First-principles data

Compound; Symmetry; System; Functional; Remark; Result; experiment
TaVGe; I4/mmm; -; optB88-vdW; doubtful: it includes the strain energy of another functional's geometry; E_form -0.29 eV per atom; -
titanium palladium oxide TiPd2O6; P-31m, #162; with the lattice vectors of ZrPd2O6; PBE0; -; calculated direct gap Eg,dir 2.874 eV; -
Co-Ga compound CoGa2; P4/mmm, #123; +2% (110) biaxial strain; DFT-r2SCAN; -; electron-phonon resistivity at 300 K 10.5 micro-ohm cm; -
Ca2Sn2SiP; P4mm; on the lattice of Ca2Sn2AsP; DFT-PBEsol; -; "density of electronic states g(E) within roughly 0.2 eV on either side of the Fermi level 0.399 states/eV per atom; intraband plasma frequency ωp (isotropic average) 3.598 eV; ab-plane unscreened plasma frequency 3.997 eV; ωp ∥ c 2.622 eV; direction-averaged resistivity scaling figure of merit (ρ0λ) 23.67 10⁻¹⁶ Ω m²; basal-plane resistivity scaling figure of merit (ρ0λ) 19.45 10⁻¹⁶ Ω m²"; -
α-SnS; Pnma, #62; -1.5% (001) biaxial strain; DFT (LDA); -; mean atomic volume 22.8 Å3/atom; unstrained SnS (Pnma): volume 24.54 Å³/atom (diffraction)
Ti-Nb-Sn compound Ti2NbSn; Fm-3m, #225; -; rMS-RPBEl; -; mean atomic volume 17.8 Å3/atom; -
Ni-In-Bi compound NiInBi; P63mc, #186; -; WC; -; density of electronic states g(E) within roughly 0.2 eV on either side of the Fermi level 0.576 states/eV per atom; -
strontium hafnium sulfide Sr2HfS4; Pbam, #55; -0.5% axial strain in the [010] direction; MGGAC; -; calculated direct gap Eg,dir 2.157 eV; -
Ir-Rh-Pt compound IrRh2Pt; I-4m2, #119; -; DFT (LDA); -; lowest q = 0 optical phonon frequency ν_opt (minus sign if imaginary) 153.8 cm-1; -
Sb2 Se2 Te1; R-3m, #166; -3% axial strain in the [0001] direction; HSE06+D3(BJ); -; calculated band gap 0.42 eV; -
K3Sc3Se2STe3; Cm; +1.6% uniaxial strain along [100], other dimensions held; DFT-PBEsol; doubtful; "relative permittivity εr (electronic contribution, averaged over directions) 7.864; static refractive index n(0) averaged over directions 2.804"; -
Al2 Se2 Te1; I41md, #109; -1.5% axial strain in the [100] direction; rSCAN; -; mean atomic volume 28.5 Å3/atom; -
Ag1 Hg2 In1 S3 Se1; Cm, #8; -; DFT-r2SCAN; -; E_form -0.38 eV per atom; -
monoclinic Cu2GeS3; Cc; +0.75% biaxial strain in the (001) plane; HISS; -; "calculated direct gap Eg,dir 2.006 eV; strain energy 1.028 meV/atom; avg. in-plane stress (+ = tension) 1.204 GPa"; unstrained Cu2GeS3 (Cc): band gap 1.59 eV (exciton photoluminescence)
Mo1 S1 Se3 V1; P3m1, #156; -; rVV10; -; mean atomic volume 20.4 Å3/atom; -
scheelite YNbO4; -; -; DFT-HSE06; -; "cell parameter a 5.185 Å; c 10.97 Å; density 5.536 g/cm³; average nearest-neighbor distance ⟨dNN⟩ 1.940 Å; mean nearest-neighbour (NN) distance of yttrium for a coordination number of 8 2.355 Å"; a = 5.16, c = 10.89 Å (fergusonite-(Y), scheelite type), density 5.7 g/cm³ (fergusonite, tetragonal, natural mineral)
cesium gold iodide Cs3Au2I; Immm, #71; -3% axial strain in the [001] direction; DFT-PBEsol; without LO-TO splitting; highest Γ-point phonon frequency 85 cm-1; -
In2 Li1 S2 Sb1; I-4m2, #119; -; HSE12; -; calculated direct gap Eg,dir 0.922 eV; -
Mg2Zn3Te5; I-4m2; -0.75% uniaxial strain along [110]; DFT (LDA); -; mean atomic volume 29.7 Å3/atom; -
rock salt ZnO; -; -1% axial strain in the [001] direction; TPSS; -; "strain energy 0.784 meV/atom; axial stress under uniaxial loading (tensile positive) -1.713 GPa"; -
cesium cadmium arsenide CsCdAs; P4/nmm, #129; -; LAK; -; hole effective mass (harmonic mean over directions) 0.508 m_e; -
Cd1 S2 Se2 Zn3; Amm2, #38; -; DFT-PBEsol; -; E_form -0.68 eV per atom; -
rubidium lithium fluoride RbLi2F3; I4/mmm, #139; -; DFT-r2SCAN; doubtful; hole effective mass (harmonic mean over directions) 2.307 m_e; -
Al4 Ba2 Ge1 Si3; P-4m2, #115; -; PET-MAD-S 1.6 (machine-learned potential); -; lowest q = 0 optical phonon frequency ν_opt (minus sign if imaginary) 72.24 cm-1; -